tetragonal S2Se3Zn5 (space group I-4m2, #119)
functional: r²SCAN
theoretical bandgap energy: 2.1 eV
experiment: ZnS0.4Se0.6 (alloy, F-43m): band gap = 2.83 eV (film, optical transmittance)

Ga4BAs5 (space group I-4m2), +2% uniaxial strain along [100]
functional: CHGNet 0.3.0 (machine-learned potential)
strain energy Es: 0.722 meV per atom
uniaxial normal stress (compression negative): 0.487 GPa

rhombohedral CuS3Sn (space group R-3, #148), uniaxial strain ε = -0.75% along [0001]
functional: rVV10
average DOS within approximately ±0.2 eV of the Fermi level: 0.786 states/eV per atom
strain energy Es: 0.108 meV per atom
uniaxial normal stress (compression negative): -0.241 GPa

LiAlC (space group F-43m)
functional: r²SCAN
direction-averaged hole mass mh (harmonic mean): 0.429 m₀